Computed values

AlPS2Se2 (C2, #5) was studied in DD-RSH-CAM, where its computed minimum direct band gap equals 3.359 eV.

Within PET-OMat-S (machine-learned potential), Cu3Au-type MnPt3 ((110) plane strained biaxially by +1.6%) is found to have a volume of 15.4 Å³ per atom. Experimentally, unstrained MnPt3 (Pm-3m) has a volume of 14.80 Å³/atom (diffraction).

Within PBEsol, BaPtZn (P-6m2, #187) is found to have a ⟨ρλ⟩ (orientational average) of 24.27 10⁻¹⁶ Ω m², a ρλ figure of merit for basal-plane transport of 21.06 10⁻¹⁶ Ω m², a ρ_0λ along c of 34.94 10⁻¹⁶ Ω m², a Poisson's ratio from the Hill-averaged bulk and shear moduli of 0.349, a polycrystalline longitudinal sound velocity of 3.148 km/s and a polycrystalline shear wave velocity of 1.518 km/s.

Mg5CdPt4Au2 (I4/mmm) (at 5 GPa) was studied in MACE-MPA-0 (machine-learned potential), where its lowest zone-center optical phonon frequency (negative if imaginary) equals 60.44 cm⁻¹.

Within PBE0, In3SbAs2 (I-4m2, #119) is found to have a computed E_g of 0.74 eV.

KAgSiF6 (P312, #149) was studied in r²SCAN, where its lowest zone-center optical phonon frequency (negative if imaginary) equals -34.78 cm⁻¹, its relative permittivity ε_r (electronic contribution, averaged over directions) equals 1.940, its n_avg (long-wavelength limit, mean over directions) equals 1.393 and its birefringence n_∥ − n_⊥ relative to the optic axis equals -0.046.

Within PBEsol, La2GaZn2Ge (P-6m2, #187) is found to have a formation enthalpy of -0.59 eV atom⁻¹.

Within PBEsol, CoNi3 (R-3m) is found to have a lowest zone-center optical phonon frequency (negative if imaginary) of 111.7 cm⁻¹.

Hf2WAl3 (R-3m, #166) was studied in mBEEF, where its volume equals 17.1 Å³ per atom.

Zn2LaSi2 (P4/mmm) was studied in SCAN+rVV10, where its computed E_g equals 0.00 eV.

AgHg2AlTe4 (I-42m, #121) (at a pressure of 6 GPa) was studied in PET-OMat-S (machine-learned potential) (remark: without LO-TO splitting), where its maximum zone-center phonon frequency (no LO-TO splitting) equals 336 cm⁻¹.

HgZnS2 (Pmn21, #31) was studied in HSE06, where its formation enthalpy equals -0.60 eV atom⁻¹.

CdMg3O4 (R-3m, #166) was studied in HSE06, where its computed E_g equals 3.97 eV.

SrLi2GeS2Se2 (C2, #5) (+2% equibiaxial strain in (001), other strain components zero) was studied in HSE06, where its computed E_g equals 2.63 eV.

Within DD-RSH-CAM+SOC, IrSbP (P21/c) is found to have a computed E_g of 1.14 eV.

CaZnSi (Imma, #74) was studied in SG4, where its formation enthalpy equals -0.36 eV atom⁻¹.